Computed values

| Compound | Space group | experimental value | Method | Remark | Result |
|---|---|---|---|---|---|
| Hg<sub>2</sub>TcCl<sub>8</sub> | C2/m, monoclinic | - | r2SCAN+rVV10 | - | minimum Tc–Cl interatomic distance 2.36 Å; minimum Hg–Cl interatomic distance 2.56 Å |
| C<sub>6</sub>H<sub>9</sub>NO<sub>6</sub> | Cc, monoclinic | - | r2SCAN+rVV10 | - | VB1–VB2 splitting 0.00 eV |
| IrV<sub>2</sub>Te<sub>6</sub> | C2/m, monoclinic | - | r2SCAN | - | 5d-projected electron count per Ir site in the occupied bands 8.0; iridium 5d band centre (filled states only, Fermi level at zero) -3.36 eV; 3d-projected electron count per V site in the occupied bands 3.9; vanadium 3d band centre (filled states only, Fermi level at zero) -1.56 eV; 5s-projected electron count per Te site in the occupied bands 1.8; tellurium 5s band centre (filled states only, Fermi level at zero) -11.65 eV |
| Ag<sub>3</sub>AsO<sub>4</sub> | R3c, rhombohedral | Ag3AsO4 (P-43n): band gap 1.55 eV (powder, diffuse reflectance) | r2SCAN | - | bandgap (r2SCAN, SOC not included) 0.39 eV |
| Se<sub>2</sub>S | P2<sub>1</sub>, monoclinic | - | HSE06 | - | calculated minimum direct band gap 2.22 eV; calculated electronic band gap E<sub>g</sub> with SOC included 2.08 eV; calculated direct gap E<sub>g</sub>,dir with spin-orbit coupling included 2.08 eV |
| KBa<sub>3</sub>RuO<sub>6</sub> | R-3c, rhombohedral | - | HSE06 | - | calculated minimum direct band gap 2.90 eV |
| Sr<sub>3</sub>YAl<sub>8</sub> | R3m, rhombohedral | - | r2SCAN | - | 4d-projected electron count per Y site in the occupied bands 2.2; yttrium 4d band centre (filled states only, Fermi level at zero) -1.78 eV; 3p-projected electron count per Al site in the occupied bands 2.4; aluminum 3p band centre (filled states only, Fermi level at zero) -2.64 eV |
| Sr<sub>2</sub>Pt<sub>4</sub>InAs<sub>3</sub> | P-4m2, tetragonal | - | r2SCAN | - | zz component of the Sr electric-field-gradient tensor in its principal axis system -1.69 ×10²¹ V/m²; electric field gradient asymmetry η at the strontium nucleus 0.66; size of the Sr NMR quadrupolar coupling C<sub>Q</sub> 12.5 MHz; highest Sr NQR frequency 2.00 MHz; zz component of the In electric-field-gradient tensor in its principal axis system -9.69 ×10²¹ V/m²; electric field gradient asymmetry η at the indium nucleus 0.00 |
| La<sub>3</sub>PS<sub>6</sub> | Cmc2<sub>1</sub>, orthorhombic | - | r2SCAN+rVV10 | - | calculated direct-gap volume deformation potential a<sub>V</sub> 2.25 eV; K 47.3 GPa |
| Nb<sub>2</sub>W<sub>3</sub>Mo<sub>2</sub> | R-3m, rhombohedral | - | r2SCAN | - | unscreened intraband plasma energy 6.60 eV; smallest principal Drude plasma energy ħω_p 6.30 eV; lowest plasmon excitation energy 10.80 eV; quasi-static Q<sub>LSPR</sub> (−ε<sub>1</sub>/ε<sub>2</sub>) at 633 nm 0.11; absorptance averaged over the solar spectrum in the opaque limit 35 %; daylight transmittance of a 10 nm film 18 % |
| SrCd<sub>11</sub> | I4<sub>1</sub>/amd, tetragonal | - | r2SCAN | metallic, and in good metals electrons carry most of the heat | ratio of bulk to shear moduli (K/G) 2.10; longitudinal sound velocity 3.36 km/s; transverse speed of sound 1.81 km/s; Debye-averaged speed of sound 2.02 km/s; Debye temperature 212 K; theoretical minimum κ<sub>L</sub> 0.48 W/m-K |
| RbLaTa<sub>2</sub>O<sub>7</sub> | P4/mmm, tetragonal | - | r2SCAN | - | 5d-projected electron count per Ta site in the occupied bands 2.4; band center ε_5d − E<sub>VBM</sub> of occupied Ta states -3.66 eV; 2p-projected electron count per O site in the occupied bands 4.9; band center ε_2p − E<sub>VBM</sub> of occupied O states -2.27 eV |